Calculated properties

crystal	symmetry	case	method	remark	result	measured
NiIrSbO6	P42nm	-	r²SCAN+U	-	net moment 0.00 μB/atom	-
aluminium monosulfide	R3m	-	r²SCAN+rVV10	-	volume 21.8 Å³/atom	-
HgBi2	P-3m1	gap: HSE06, wavelength: 365, period: 100, width: 30, height: 150	Meep, on PBEsol	-	wire-grid extinction ratio at 365 nm 21.4 dB; wire-grid transmittance at 365 nm 82 %	-
Ti3PdAl4(001) surface	P4/mmm	-	r2SCAN meta-GGA	-	surface energy 2.06 J/m2	-
Pt2Se3(0001) surface	R-3m	-	r2SCAN meta-GGA	-	surface energy 0.05 J/m2	-
wurtzite cadmium(II) telluride	P63mc	-	r²SCAN+rVV10	-	lattice thermal conductivity along a at 300 K by the Boltzmann equation in r2SCAN 3.86 W/(m K); lattice thermal conductivity along b at 300 K by the Boltzmann equation in r2SCAN 3.86 W/(m K); lattice thermal conductivity along c at 300 K by the Boltzmann equation in r2SCAN 4.10 W/(m K); free path beyond which half of the heat is carried at 300 K by the Boltzmann equation in r2SCAN 86.4 nm; mean lattice thermal conductivity with one isotope of each element at 300 K by the Boltzmann equation in r2SCAN 3.99 W/(m K); share of the heat-carrying phonons' scattering that is by four-phonon collisions at 300 K by the Boltzmann equation in r2SCAN 36.9 %	CdTe (F-43m): thermal conductivity = 6.2 W/(m K); CdTe (sphalerite, F-43m): thermal conductivity = 5.85 W/(m K) (300 K)
defect chalcopyrite manganese gallium sulfide	-	-	Boltzmann equation in r²SCAN+rVV10	-	share of the lattice thermal conductivity that is tunnelling between modes at 300 K by the Boltzmann equation in r2SCAN 0.68 %; mean width of the phonons, as a share of their frequency, at 300 K by the Boltzmann equation in r2SCAN 0.92 %	-
double perovskite strontium yttrium niobate	-	-	an optimally tuned hybrid with spin-orbit coupling	-	calculated band gap 5.57 eV	band gap = 3.9 eV (powder, diffuse reflectance)
ordered In1.5Ga0.5O3	Ia-3	-	Meep, on r²SCAN with the gap of HSE06	-	efficiency of a flat lens's zone at 633 nm 26.5 %	-
Mo3N2(01-12) surface	R-3m	-	r2SCAN meta-GGA	-	work function 4.33 eV	-
CsTmCdTe3	Cmcm	-	r²SCAN+rVV10	4f moments left out	net moment 0.00 μB/atom	-
monoclinic copper germanium sulphide	-	-	Boltzmann equation in r²SCAN	-	ratio of the best direction's lattice thermal conductivity to the worst's at 300 K by the Boltzmann equation in r2SCAN 1.12; lattice thermal conductivity in its worst direction at 300 K by the Boltzmann equation in r2SCAN 5.69 W/(m K); mean width of the phonons, as a share of their frequency, at 300 K by the Boltzmann equation in r2SCAN 3.46 %; mean lattice thermal conductivity at 300 K by the Boltzmann equation in r2SCAN 6.01 W/(m K)	thermal conductivity = 1.2 W/(m K) (polycrystal, 298 K)